{"compound": "Pt₄AuCuSn₂", "space_group": "Amm2", "method": "GGA-PBEsol", "V/N [Å³/atom]": 16.1}
{"compound": "Mg₂SnGeO₆", "space_group": "R3", "system": "(112̄0)-plane biaxial strain: +1%", "method": "PBE+D3(BJ)", "V/N [Å³/atom]": 10.9}
{"compound": "Mg7ZnO8", "space_group": "Cmmm", "system": "-2.25% uniaxial strain along [100]", "method": "PET-OMAD-S+D3(BJ) (machine-learned potential)", "V/N [Å³/atom]": 9.1}
{"compound": "Li₅F₃Cl₂", "space_group": "R3̄m", "system": "3 GPa", "method": "r²SCAN", "V/N [Å³/atom]": 10.7}
{"compound": "CrPbO₄", "space_group": "Cmmm", "system": "(001)-plane biaxial strain: +0.5%", "method": "SevenNet-l3i5 (machine-learned potential)", "V/N [Å³/atom]": 12.3, "measured": "unstrained CrPbO4 (P21/c): volume 14.67 Å³/atom (diffraction)"}
{"compound": "Co2PF", "space_group": "R-3m", "method": "DFT-LDA", "V/N [Å³/atom]": 9.8}
{"compound": "zinc-blende SnGe", "method": "GGA-PBE", "V/N [Å³/atom]": 30.5}
{"compound": "B2 WMo", "system": "-4.5% uniaxial deformation along [111]", "method": "PET-OMAD-S (machine-learned potential)", "V/N [Å³/atom]": 15.3}
{"compound": "rock-salt LaS", "space_group": "Fm3̄m", "method": "r²SCAN", "V/N [Å³/atom]": 25.5, "measured": "volume 24.24 Å³/atom (diffraction)"}
{"compound": "ZrTi₃S₈", "space_group": "C222", "method": "r²SCAN", "V/N [Å³/atom]": 21.1}
{"compound": "KMoS₂", "space_group": "P1̄", "system": "+2% uniaxial deformation along [100]", "method": "GGA-PBEsol", "V/N [Å³/atom]": 19.2}
{"compound": "HfPtS₄", "space_group": "P2/m", "system": "+3% uniaxial deformation along [100]", "method": "PBE+D3(BJ)", "V/N [Å³/atom]": 20.2}
{"compound": "CdSnO₂", "space_group": "P4mm", "method": "PBE+D3(BJ)", "V/N [Å³/atom]": 16.8}
{"compound": "rock-salt AgCl", "space_group": "Fm3̄m", "system": "2 GPa", "method": "r²SCAN+D3(BJ)", "V/N [Å³/atom]": 20.2, "measured": "AgCl (Fm-3m) at ambient pressure: volume 21.33 Å³/atom (diffraction)"}
{"compound": "rutile GeO2", "space_group": "P42/mnm", "system": "at 7.5 GPa", "method": "PET-OMat-S (machine-learned potential)", "V/N [Å³/atom]": 9.4, "measured": "GeO2 (P42/mnm) at ambient pressure: volume 9.23 Å³/atom (diffraction)"}
{"compound": "LaTaO₄", "space_group": "P4̄m2", "method": "MACE-MPA-0+D3(BJ) (machine-learned potential)", "V/N [Å³/atom]": 12.4, "measured": "LaTaO4 (Cmc21): volume 13.61 Å³/atom (diffraction)"}
{"compound": "LiAgGeS₃", "space_group": "P2₁", "system": "(001)-plane biaxial strain: +2%", "method": "revPBE+D3(BJ)", "V/N [Å³/atom]": 20.5}
{"compound": "Pt", "space_group": "Fm-3m", "method": "GFN1-xTB (tight binding)", "V/N [Å³/atom]": 17.3, "measured": "volume 15.08 Å³/atom (diffraction)"}
{"compound": "GaAlP2", "space_group": "Pmc21", "method": "PET-OMAD-S (machine-learned potential)", "V/N [Å³/atom]": 20.3}
{"compound": "Li₈Eu₇Sn₁₀", "space_group": "Cmmm", "method": "PBE+U", "V/N [Å³/atom]": 27.1}
{"compound": "InGa₂N₃", "space_group": "P3m1", "method": "PET-MAD-S 1.6 (machine-learned potential)", "V/N [Å³/atom]": 12.7}
{"compound": "CaMgS₂", "space_group": "P4/mmm", "method": "r²SCAN", "V/N [Å³/atom]": 20.6}
{"compound": "rhombohedral BiAlO₃", "space_group": "R3c", "system": "(0001)-plane biaxial strain: +1%", "method": "GGA-PBEsol", "V/N [Å³/atom]": 11.1}
{"compound": "Ga₂PSb", "space_group": "P4/mmm", "method": "DFT-LDA", "V/N [Å³/atom]": 19.7}
{"compound": "Ga3AlP3As", "space_group": "Cm", "method": "GGA-PBE", "V/N [Å³/atom]": 21.8}
{"compound": "CuSn₄P₃", "space_group": "P6̄m2", "system": "1 GPa", "method": "r²SCAN", "V/N [Å³/atom]": 21.4}
{"compound": "Sc₃AlN₄", "space_group": "Cmmm", "system": "+1% uniaxial deformation along [001]", "method": "r²SCAN", "V/N [Å³/atom]": 10.7}
{"compound": "MoSbI", "space_group": "P6̄m2", "method": "rev-vdW-DF2", "V/N [Å³/atom]": 24.2}
{"compound": "Cu₂Al₃", "space_group": "P3̄m1", "method": "MACE-MPA-0 (machine-learned potential)", "V/N [Å³/atom]": 14.8}
{"compound": "KLiTe₂", "space_group": "P6₃/mmc", "method": "GGA-PBE", "V/N [Å³/atom]": 35.8}
{"compound": "Ti₄Si₃Ge", "space_group": "Fmmm", "method": "GGA-PBE", "V/N [Å³/atom]": 15.0}
{"compound": "WMoN₂", "space_group": "P3̄m1", "system": "-0.5% uniaxial deformation along [0001]", "method": "optB88-vdW", "V/N [Å³/atom]": 10.2}